Computed values

cubic strontium fluoride by r²SCAN => lattice constant a 5.787 Å; vs expt.: a = 5.8 Å (cubic, 300 K)
B2 RhGa (Pm-3m) by PBE => lattice constant a 3.036 Å; vs expt.: a = 3.006 Å (B2)
marcasite-type ruthenium diantimonide by LAK => lattice constant a 6.079 Å, lattice constant b 6.837 Å, lattice constant c 3.275 Å; vs expt.: a = 5.951, b = 6.674, c = 3.179 Å (X-ray diffraction, on the paper's own axes)
bertrandite (Be<sub>4</sub>Si<sub>2</sub>O<sub>7</sub>(OH)<sub>2</sub>) by LAK => lattice constant a 8.725 Å, lattice constant b 15.291 Å, lattice constant c 4.584 Å; vs expt.: a = 8.713, b = 15.268, c = 4.568 Å (diffraction, on the paper's own axes)